DFT-LDA predicts that 1T-NbSe2 (+1.8% shear deformation between [11-20] and [0001]) has a calculated band gap of 0.00 eV. Experiment gives unstrained NbSe2 (P63/mmc) a band gap of 0 eV (a metal, no gap). SevenNet-0+D3(BJ) (machine-learned potential) predicts that HfTiSe4 in P21 has a transverse speed of sound in a polycrystal of 1.796 km/s and an elastic Debye temperature of 217.2 K. LAK gives α-PbO2-type GeO2 (+5.4% shear deformation between [001] and [010]) an energy relative to the unstrained cell of 12.22 meV/atom and a shear stress of 7.813 GPa. HSE03 predicts that LaAgGa6 in P4/mmm has a density of states within about 0.2 eV of the Fermi level of 0.197 states/eV per atom. GGA-PBEsol gives Ti3C2 in R-3m a resistivity times mean free path, ρλ (along c) of 26.60 10⁻¹⁶ Ω m². PBEsol+SOC predicts that Cs2NiBr5 in I4mm has a largest spin moment on one atom of 0.627 μB and a largest orbital moment on one atom, in size of 0.017 μB. rigid-ion Morse (force field) gives TiSiO4 in I-4 (+3% (001) biaxial strain) an energy relative to the unstrained cell of 9.485 meV/atom and a mean in-plane stress, positive in tension of 2.498 GPa. PET-OMat-S (machine-learned potential) predicts that LaPdSi in I41md (+1.5% uniaxial strain along [110]) has a lowest optical phonon at the zone centre (negative if imaginary) of 57.43 cm⁻¹. BEEF-vdW gives Ti2SSe2Te in P3m1 a density of states within about 0.2 eV of the Fermi level of 0.411 states/eV per atom. optB88-vdW gives ZrAuAl2 in P4/mmm (remark: without LO-TO splitting) a top optical phonon of 303 cm⁻¹. r²SCAN predicts that NaRhSSe in R3m has an energy of formation of -0.87 eV per atom. TM gives Ca3MgPBiI2 in Pm a hole mass (harmonic mean over directions) of 0.433 m_e.